Compound, Symmetry, Functional, V/N [Å3/atom], observed
orthorhombic B1 Fe1 Nb1, "Fmmm, #69", GGA-PBE, 11.5, B1 Fe1 Nb1 (P-62m): volume = 11.22 Å³/atom (diffraction)
trigonal rhodium aluminide, "P3m1, #156", PET-OMat-S (machine-learned potential), 14.7, -